{"formula": "Si4C3Ge", "sg": "I-42m", "xc": "PET-OMAD-S (machine-learned potential)", "average volume per atom [Å³ per atom]": 12.5}
{"formula": "rhombohedral AuLaO2", "sg": "R-3m, #166", "xc": "PET-OMAD-S (machine-learned potential)", "average volume per atom [Å³ per atom]": 18.9}
{"formula": "tetragonal SnGaZn5", "sg": "P4/mmm, #123", "xc": "LDA", "average volume per atom [Å³ per atom]": 16.9}
{"formula": "Ti3VC2Sn2", "sg": "P3m1", "xc": "r2SCAN", "average volume per atom [Å³ per atom]": 14.5}
{"formula": "monoclinic ordered Hf0.5Ti0.5Se2", "sg": "P21, #4", "xc": "r2SCAN", "average volume per atom [Å³ per atom]": 22.2}
{"formula": "trigonal ordered Si0.5Ge0.5", "sg": "P3m1, #156", "xc": "HSE06", "average volume per atom [Å³ per atom]": 21.4}
{"formula": "orthorhombic InBPAs", "sg": "Pmm2, #25", "xc": "r2SCAN", "average volume per atom [Å³ per atom]": 19.0}
{"formula": "tetragonal Ta2TiHfGe2", "sg": "P4mm, #99", "xc": "r2SCAN", "average volume per atom [Å³ per atom]": 17.7}
{"formula": "stannite-type SnHgCu2Se4", "xc": "SevenNet-l3i5+D3(BJ) (machine-learned potential)", "average volume per atom [Å³ per atom]": 24.5, "measured": "volume = 24.25 Å³/atom (diffraction)"}
{"formula": "monoclinic Al3ScMg2O8", "sg": "Cm, #8", "xc": "MACE-MPA-0 (machine-learned potential)", "average volume per atom [Å³ per atom]": 9.4}
{"formula": "tetragonal AgKPo", "sg": "P4/nmm, #129", "xc": "r2SCAN", "average volume per atom [Å³ per atom]": 32.8}
{"formula": "rhombohedral ordered HgSe0.5Te0.5", "sg": "R3m, #160", "xc": "HISS", "average volume per atom [Å³ per atom]": 31.7}